First-principles data

formula	symmetry	case	experiment	theory	remark	highest Γ-point phonon frequency [cm-1]
tetragonal Li2SrS2	I4_1/amd, #141	-	-	SevenNet-0+D3(BJ) (machine-learned potential)	without LO-TO splitting	529
PtCu5Co4	P3m1	-	-	MACE-MPA-0 (machine-learned potential)	without LO-TO splitting	236
tetragonal Al5Pt2Nb	I4/mmm, #139	-	-	hybrid DFT (HSE06)	without LO-TO splitting	358
tetragonal NbTa2Ge2	P4/mbm, #127	-	-	MACE-MPA-0 (machine-learned potential)	without LO-TO splitting	250
orthorhombic CuBaSi2	Cmcm, #63	-	-	DFT-PBEsol	without LO-TO splitting	348
trigonal BiInCuAu3	P3m1, #156	-	-	PET-OMat-S (machine-learned potential)	doubtful: it relaxed to a cell whose proportions differ from the given one's by over 8%; without LO-TO splitting	179
orthorhombic AlCuIr	Imma, #74	-	-	PET-OMAD-S (machine-learned potential)	without LO-TO splitting	542
orthorhombic NiRhMo2	Pmmn, #59	-	-	MACE-MPA-0 (machine-learned potential)	without LO-TO splitting	210
triclinic C4H5N3O2	P1, #1	-	-	r²SCAN+D3(BJ)	without LO-TO splitting	3240
orthorhombic FeLuSi	Cmcm, #63	-	-	DFT (r2SCAN)	doubtful: it relaxed to a cell whose proportions differ from the given one's by over 8%; without LO-TO splitting	360
hexagonal Ag3RuNb2	P6_3/mmc, #194	-	-	DFT (r2SCAN)	without LO-TO splitting	346
orthorhombic HIrS2	Pmn2_1, #31	-	-	rev-vdW-DF2	without LO-TO splitting	2462
orthorhombic ZnMg3STeSe2	Amm2, #38	-	-	PET-OMAD-S (machine-learned potential)	without LO-TO splitting	315
trigonal Bi2BaS6	P-31m, #162	-	-	DFT-PBEsol	without LO-TO splitting	290
orthorhombic La2MgBaO5	Immm, #71	-	-	MACE-MPA-0 (machine-learned potential)	without LO-TO splitting	656
monoclinic Sn2Al2Co	C2/m, #12	-	-	MACE-MPA-0 (machine-learned potential)	without LO-TO splitting	278
Fe3Co3Mn2	Fmmm	-	-	DFT-PBEsol	doubtful; without LO-TO splitting	298
CdO	Fm-3m	+2.25% uniaxial strain along [001]	unstrained CdO (rocksalt, Fm-3m): highest zone-centre phonon = 262 cm⁻¹ (infrared measurements)	PET-OMAD-S (machine-learned potential)	without LO-TO splitting	281
hexagonal FeNb6Sb2	P-62m, #189	-	-	PET-OMat-S (machine-learned potential)	without LO-TO splitting	234
monoclinic BiPt16P	C2/m, #12	-	-	PET-OMat-S (machine-learned potential)	without LO-TO splitting	301
rhombohedral VTa2HfC3	R3m, #160	-	-	PET-OMat-S (machine-learned potential)	without LO-TO splitting	694
trigonal Cr6O	P-31m, #162	-	-	PET-OMat-S (machine-learned potential)	without LO-TO splitting	245
monoclinic C5H5ClIAs	P2_1/m, #11	-	-	r²SCAN+D3(BJ)	without LO-TO splitting	3185
tetragonal IrPbBaGe2	I4mm, #107	-	-	DFT-PBEsol	without LO-TO splitting	218